{"formula": "tetragonal RbAgHgSe2", "sg": "I-4m2", "xc": "PET-OMAD-S (machine-learned potential)", "B_0 [GPa]": 27}
{"formula": "monoclinic Mg2HgO3", "sg": "P2/m", "xc": "DFT (r2SCAN)", "remark": "doubtful: the gap is so narrow that the bands may be crossed or inverted", "calculated band gap [eV]": 0.10}
{"formula": "IrRh6Zn", "sg": "P4/mmm", "xc": "DFT-PBEsol", "C44 [GPa]": 168.9, "VRH Poisson's ratio": 0.277, "polycrystalline longitudinal elastic wave velocity v_l [km s⁻¹]": 5.900, "transverse sound velocity v_t of the polycrystalline aggregate [km s⁻¹]": 3.278, "Θ_D (elastic) [K]": 456.0}
{"formula": "monoclinic ordered ZnSn0.75Si0.25P2", "sg": "C2", "case": "+1.2% biaxial strain parallel to (001)", "xc": "HSE12s", "calculated band gap [eV]": 1.85}
{"formula": "cubic Ni4CuSe8", "sg": "F-43m", "xc": "PET-OMat-S (machine-learned potential)", "B_0 [GPa]": 58}
{"formula": "Ca2Ni3", "sg": "P-3m1", "xc": "hybrid DFT (HSE06)", "C33 [GPa]": 49.74, "C44 [GPa]": 7.82, "VRH Poisson's ratio": 0.286}
{"formula": "tetragonal CaAg2Si2", "sg": "I4/mmm", "case": "(100)-plane biaxial strain: +2.4%, cell clamped out of plane", "xc": "r2SCAN+rVV10", "density of states within about 0.2 eV of the Fermi energy [states/eV per atom]": 0.281, "energy difference ΔE with respect to the unstrained lattice [meV atom⁻¹]": 13.87, "average in-plane stress (tensile positive) [GPa]": 4.580}
{"formula": "KRuF6", "sg": "R-3", "xc": "DFT-PBEsol", "remark": "doubtful", "n(193 nm)": 2.103, "Im(ñ) at 193 nm": 0.392}
{"formula": "monoclinic C28H14O6", "sg": "P21/c", "case": "under an applied pressure of 2 GPa", "xc": "DFT (r2SCAN)", "calculated band gap [eV]": 0.55}
{"formula": "GaSeBr7", "sg": "Pc", "case": "+2% uniaxial strain along [100], other dimensions held", "xc": "r2SCAN+D3(BJ)", "average electron effective mass [m₀]": 1.92}
{"formula": "TiAu2", "sg": "P6/mmm", "xc": "MACE-MPA-0 (machine-learned potential)", "average volume per atom [A^3/atom]": 17.3, "expt.": "TiAu2 (I4/mmm): volume = 16.74 Å³/atom (diffraction)"}
{"formula": "Fe7Co2Al3", "sg": "Cm", "xc": "DFT-PBEsol", "density of states within about 0.4 eV of the Fermi energy [states/eV per atom]": 0.900, "spin polarization P close to the Fermi level [%]": -35.81, "highest spin magnetic moment among all atomic sites [μ_B]": 2.472, "E − E(Immm order, 67% unlike pairs) [meV atom⁻¹]": -38.26}
{"formula": "monoclinic CaV2O6", "sg": "C2/m", "xc": "hybrid DFT (HSE06)", "calculated band gap [eV]": 4.55}
{"formula": "trigonal Co8NiPd", "sg": "P3m1", "xc": "DFT-PBEsol", "formation enthalpy [eV per atom]": 0.05}
{"formula": "MoPd3Si5", "sg": "P3m1", "xc": "PET-OMat-S (machine-learned potential)", "B_0 [GPa]": 129}
{"formula": "monoclinic C22F14", "sg": "P21/c", "xc": "HSE12", "calculated lowest direct bandgap [eV]": 1.254, "hole effective mass (harmonic mean over directions) [m₀]": 2.701, "expt.": "C22F14 (P21/c): band gap = 2.5 eV (film, 10 nm)"}
{"formula": "monoclinic ordered BaTe0.5Se0.5S", "sg": "Pm", "xc": "rev-vdW-DF2", "cell parameter a [Å]": 4.418, "cell length b [Å]": 4.378, "c lattice constant [Å]": 9.982, "volumetric mass density [g cm⁻³]": 4.804, "mean nearest-neighbour distance [Å]": 2.683, "conventional unit cell angle β [degrees]": 102.4}
{"formula": "Ba2AuAg3Pb4", "sg": "P-4m2", "xc": "BEEF-vdW", "average volume per atom [A^3/atom]": 30.9}
{"formula": "tetragonal Co2TaAl", "sg": "P4/mmm", "xc": "DFT (LDA)", "density of states within about 0.2 eV of the Fermi energy [states/eV per atom]": 0.718, "average Fermi velocity [10⁵ m/s]": 3.767}
{"formula": "cubic Pd3Al", "sg": "Fm-3m", "xc": "MEAM (force field)", "frequency of the lowest Γ-point optical mode (negative values denote imaginary frequencies) [1/cm]": 200.7}
{"formula": "Pb2HfNbO6", "sg": "P4/mmm", "xc": "DFT (r2SCAN)", "cell parameter a [Å]": 4.095, "c lattice constant [Å]": 8.204, "volumetric mass density [g cm⁻³]": 9.439, "mean nearest-neighbour distance [Å]": 2.207, "d_min(Pb–any atom) [Å]": 2.892}
{"formula": "tetragonal LiAlSe2", "sg": "I-42d", "xc": "hybrid DFT (HSE06)", "calculated band gap [eV]": 4.00, "expt.": "LiAlSe2 (Pna21): band gap = 3.6 eV (powder, optical band gap)"}
{"formula": "corundum-type Mg4Ta2O9", "sg": "P-3c1", "case": "(11-20)-plane biaxial strain: +3%, cell clamped out of plane", "xc": "r2SCAN0", "calculated band gap [eV]": 6.98}
{"formula": "GaNi2Al", "sg": "Fm-3m", "xc": "DFT (LDA)", "formation enthalpy [eV per atom]": -0.57}
{"formula": "tetragonal ordered Mg0.5Cd0.5Se", "sg": "I-42d", "xc": "DFT (LDA)", "average volume per atom [A^3/atom]": 26.1}
{"formula": "wurtzite ZnTe", "sg": "P63mc", "case": "started as wurtzite", "xc": "DFT (r2SCAN)", "average volume per atom [A^3/atom]": 28.6, "expt.": "volume = 27.59 Å³/atom (diffraction)"}
{"formula": "tetragonal Hf8Ru3Pd", "sg": "P4/mmm", "xc": "DFT-PBEsol", "B_0 [GPa]": 158}
{"formula": "CuMnOF3", "sg": "P21", "xc": "PBE+U", "formation enthalpy [eV per atom]": -2.08}
{"formula": "tetragonal K2TeBrCl5", "sg": "I4mm", "case": "uniaxially strained by -1.2% along [100]", "xc": "PET-OMat-S (machine-learned potential)", "average volume per atom [A^3/atom]": 32.8}
{"formula": "SrCuSeF", "sg": "P4/nmm", "case": "+1.5% biaxial strain in the (001) plane", "xc": "DFT (LDA)", "remark": "doubtful", "hole effective mass (harmonic mean over directions) [m₀]": 0.591}
{"formula": "monoclinic CsCdInP2", "sg": "C2/m", "xc": "WC", "remark": "doubtful: it includes the strain energy of another functional's geometry", "formation enthalpy [eV per atom]": -0.32}
{"formula": "hexagonal CdTe", "case": "-0.8% biaxial strain parallel to (10-10)", "xc": "DFT (r2SCAN)", "average volume per atom [A^3/atom]": 35.0, "expt.": "unstrained CdTe (F-43m): volume = 34.01 Å³/atom (diffraction)"}